DFT results

| compound | space group | case | measured | method | remark | result |
|---|---|---|---|---|---|---|
| tetragonal SnGa$_{4}$Sb$_{2}$Te | I$\bar{4}$, tetragonal | - | - | r2SCAN+rVV10 | - | D$_{calc}$ 5.51 g/cm^3; formation energy ΔE$_{cp}$ relative to the most competing phases 26 meV per atom; atomization energy per atom 3.14 eV/atom |
| L12 Mn3Sb | Pm-3m | - | - | r²SCAN | - | calculated bandgap 0.00 eV |
| monoclinic Mo$_{2}$P$_{3}$ | C2/m, monoclinic | - | - | r²SCAN | - | formation energy from the elements -0.54 eV/atom |
| β-Ga$_{2}$Se$_{3}$ | Cc, monoclinic | - | volume = 24.56 Å³/atom (diffraction) | rev-vdW-DF2 | - | V/N 25.1 Å³/atom |
| cubic In$_{5}$Se$_{8}$ | F$\bar{4}$3m, cubic | - | - | r2SCAN+rVV10 | - | shear modulus 9 GPa; elastic modulus (E) 24 GPa |
| tetragonal Ag$_{3}$La$_{20}$KS$_{32}$ | I$\bar{4}$, tetragonal | - | - | r2SCANh | - | formation energy from the elements -2.35 eV/atom |
| Sr12ZnCo5Si12O42 | P1 | - | - | r2SCAN+U | the magnetic order is undecided | maximum local moment m$_{max}$ 2.51 Bohr magnetons; saturation magnetic polarisation J$_{s}$ 0.03 T; FM stabilisation energy against the most favourable competing order -3 meV per magnetic atom |
| tetragonal spinel Mn$_{2}$LiO$_{4}$ | - | - | Mn2LiO4 (Fd-3m): volume = 10.02 Å³/atom (diffraction) | r²SCAN | - | V/N 9.8 Å³/atom |
| monoclinic AgLa$_{4}$O$_{7}$ | C2/m, monoclinic | (100) slab | - | r²SCAN | - | surface energy 0.96 J/m² |
| spinel TiCo$_{2}$O$_{4}$ | Fd$\bar{3}$m, cubic | - | - | r²SCAN | - | V/N 10.6 Å³/atom |
| trigonal VSc$_{15}$C$_{8}$ | P3m1, trigonal | - | - | PBEsol | - | V/N 17.0 Å³/atom |
| monoclinic Mo$_{3}$Na$_{2}$Te$_{3}$O$_{16}$ | C2, monoclinic | - | band gap = 2.95 eV | HSE06+D3 | - | calculated E$_{g}$^dir 3.78 eV; calculated E$_{g}$^SOC 3.65 eV; D$_{calc}$ 4.99 g/cm^3; formation energy ΔE$_{cp}$ relative to the most competing phases 12 meV per atom |
| trigonal LaSiBr | P$\bar{3}$m1, trigonal | - | - | r2SCAN+D4 | - | shear modulus 12 GPa; elastic modulus (E) 33 GPa |
| trigonal ordered Mg$_{0.2}$Zn$_{0.8}$O | P3m1, trigonal | (10$\bar{1}$0) slab | Mg0.2Zn0.8O (P63mc): electron affinity = 3.7 eV (film, UPS and UV-vis Tauc gap) | r2SCAN+rVV10 | from the mean of two faces 0.6 eV apart | electron affinity χ from a semilocal functional 4.51 eV; ionisation potential from a semi-local functional 5.93 eV |
| orthorhombic Gd$_{2}$Li$_{2}$Sb$_{2}$Se$_{9}$ | Pbam, orthorhombic | - | - | r2SCAN+rVV10 | the magnetic order is undecided | net magnetic moment μ 0.00 μB per atom |
| orthorhombic ZrSrF$_{6}$ | Cmme, orthorhombic | (110) slab | - | r²SCAN | - | ionization energy 8.96 eV |